First-principles data

We ran MACE-MPA-0 (machine-learned potential) on Zr5IrGa2 (I4/mmm) and found that its frequency of the lowest Γ-point optical mode (negative values denote imaginary frequencies) is 54.80 1/cm.

Experimentally, C5H13O3P (P21/c) at ambient pressure has a volume of 8.98 Å³/atom (100 K, diffraction). When C5H13O3P (P21/c) (at 1 GPa) is calculated with rVV10 (remark: doubtful: the cell isn't fully relaxed), the volume per atom is 8 Å³ per atom.

When CdSnAs2 (I-42d) is measured, the formation enthalpy is -60.7 kJ/mol. When chalcopyrite CdSnAs2 (I-42d) is calculated with r2SCAN, the E_form is -0.2 eV atom⁻¹.

We ran r2SCAN on Au2InAlSSe3 (P1) and found that its threshold energy for strong absorption (10 per micrometer) is 2.813 eV, its spectral reflectance at 589 nm is 25.83 %, its index of refraction n for 589 nm light is 3.067, its extinction coefficient κ (λ = 589 nm) is 0.019, its index of refraction n for 193 nm light is 1.874 and its extinction coefficient κ (λ = 193 nm) is 1.901.

We ran r2SCAN on SrCrO2 (P4/mmm) ((100) in-plane biaxial strain of +2%, no out-of-plane cell relaxation) and found that its total magnetic moment per atom is 0.0 μ_B/atom.

We ran r2SCAN on Hf2C3 (Cmcm) and found that its mass per unit volume is 11.44 g/cm3, its mean nearest-neighbour (NN) spacing is 1.949 Å, its unit-cell edge length a is 3.146 Å, its length of lattice vector b is 21.98 Å, its c-axis length is 3.302 Å and its first-shell ⟨d⟩ at the C site is 1.963 Å.

We ran PET-OMat-S (machine-learned potential) on Hf2Zr2NbN5 (R-3m) and found that its volume per atom is 12 Å³ per atom.

We ran r²SCAN+rVV10 on GeH3BCl5NSi (P21/m) (under an applied pressure of 1 GPa) and found that its average electron effective mass is 2.34 m0.

We ran r2SCAN on NaGaCl3Br (Cm) (-3.6% uniaxial strain along [010]) and found that its volume per atom is 29 Å³ per atom.

We ran PET-OMat-S (machine-learned potential) on CoNi4Ru2Ge4 (P3m1) (remark: without LO-TO splitting) and found that its maximum zone-center phonon frequency (no LO-TO splitting) is 281 1/cm.

We ran MACE-MPA-0 (machine-learned potential) on NaLiRu2O6 (C2) (remark: doubtful: it relaxed to a cell whose proportions differ from the given one's by over 8%) and found that its volume per atom is 13 Å³ per atom.

When MgPd4O8 (R-3m) is calculated with HSE03+SOC (remark: doubtful), the calculated band gap is 0.8 eV.

We ran MACE-MPA-0 (machine-learned potential) on VSn2TaO8 (Immm) and found that its volume per atom is 12 Å³ per atom.

We ran LDA on Zr2NbB4 (Immm) and found that its average DOS within approximately ±0.2 eV of the Fermi level is 0.387 states/eV per atom.

We ran M06-SX on C5FeO5 (C2/c) (under an applied pressure of 1.5 GPa) and found that its calculated minimum direct energy gap is 5.214 eV.

We ran SevenNet-l3i5 (machine-learned potential) on ZnRhCl6 (R-3) and found that its frequency of the lowest Γ-point optical mode (negative values denote imaginary frequencies) is 48.90 1/cm.

When MgMn2SnO6 (R3) is calculated with r2SCAN, the total magnetic moment per atom is 0.8 μ_B/atom.

We ran r²SCAN+rVV10 on PtNi2Te3Se3 (R3) (on the lattice of PtPd2Te3Se3) and found that its average DOS within approximately ±0.2 eV of the Fermi level is 0.427 states/eV per atom.

When Sr2CoZnO2Se2 (P3m1) is calculated with mBEEF, the maximum site-projected spin moment is 2.473 μB.

We ran SOGGA on CdAg3 (Pm-3m) and found that its volume per atom is 17 Å³ per atom.

When Li2ThBi2 (P-3m1) is calculated with PET-OMat-S (machine-learned potential) (remark: without LO-TO splitting), the maximum zone-center phonon frequency (no LO-TO splitting) is 280 1/cm.

When ZrCu2Sn (P63/mmc) (-3.6% biaxial strain in the (0001) plane) is calculated with PBEsol, the volume per atom is 16 Å³ per atom.

In the lab, S (orthorhombic, Fddd) at ambient pressure shows a band gap of 2.6 eV. We ran rev-vdW-DF2 on S (P3221) (under an applied pressure of 1 GPa) and found that its calculated band gap is 1.7 eV.

When BaScO6I (P312) is calculated with LC-ωPBE, the calculated band gap is 9.7 eV.